Simulation summary

formula, symmetry, system, measured, method, remark, result
vacancy-ordered double perovskite Rb₂SnCl₆, -, -, "optical gap = 4.42 eV (powder, diffuse reflectance)", TASK, -, calculated smallest direct gap 3.827 eV
PoGa2Te4, I4/m, -, -, DD-RSH-CAM, -, calculated smallest direct gap 1.875 eV
rhombohedral perovskite LaAlO₃, -, (101̄0)-plane biaxial strain: +1.6%, "unstrained LaAlO3 (perovskite, R-3c): band gap = 5.6 eV", HSE06, -, calculated smallest direct gap 5.158 eV
CuPbAsO4, P-1, -, -, DD-r²SCANH, -, calculated smallest direct gap 4.218 eV
Ca₃WO₆, P2₁/c, (100)-plane biaxial strain: +2.4%, -, HSE06, -, "calculated smallest direct gap 4.938 eV; energy relative to the unstrained cell 11.02 meV/atom; mean in-plane stress, positive in tension 5.554 GPa"
PdTeO₃, P2₁/m, (001)-plane biaxial strain: -0.5%, -, GW (G0W0 from r²SCAN), -, calculated smallest direct gap 2.056 eV
CaAg2Te2, P-3m1, -, -, MS2, -, calculated smallest direct gap 1.226 eV
Pb4Se2STe, Pm, -, -, r2SCAN, doubtful: it relaxed to a cell whose proportions differ from the given one's by over 8%, calculated smallest direct gap 1.215 eV
MgZnO₂, R3̄m, -0.8% axial strain in the [0001] direction, "MgZnO2 (alloy, P63mc): band gap = 4.5 eV (film)", HSE06, -, calculated smallest direct gap 4.111 eV
GeSiO₄, Cmmm, sheared by +1.5% between the [001] and [100] axes, -, HSE06, -, calculated smallest direct gap 5.258 eV
KZn₂BO₃Cl₂, R32, (0001)-plane biaxial strain: +0.75%, -, r2SCAN, -, calculated smallest direct gap 4.761 eV
Cd₅OSe₄, I4̄m2, using the Cd₅OS₄ cell parameters, -, RS-DDH, -, calculated smallest direct gap 1.394 eV
MgIn₂O₄, Cmcm, -, -, LDA, -, calculated smallest direct gap 1.442 eV
chalcopyrite CdGeAs2, I-42d, +2.4% shear strain between [001] and [110], unstrained CdGeAs2 (I-42d): band gap = 0.53 eV (0 K), HSE06, -, calculated smallest direct gap 0.437 eV; energy relative to the unstrained cell 2.049 meV/atom; shear stress 1.081 GPa
BaAu₂SiSe₄, I222, -, -, MS-PBEl, -, calculated smallest direct gap 1.363 eV
SnPtS₂Te₂, P2/m, -2.4% axial strain in the [100] direction, -, HSE12s, -, calculated smallest direct gap 0.508 eV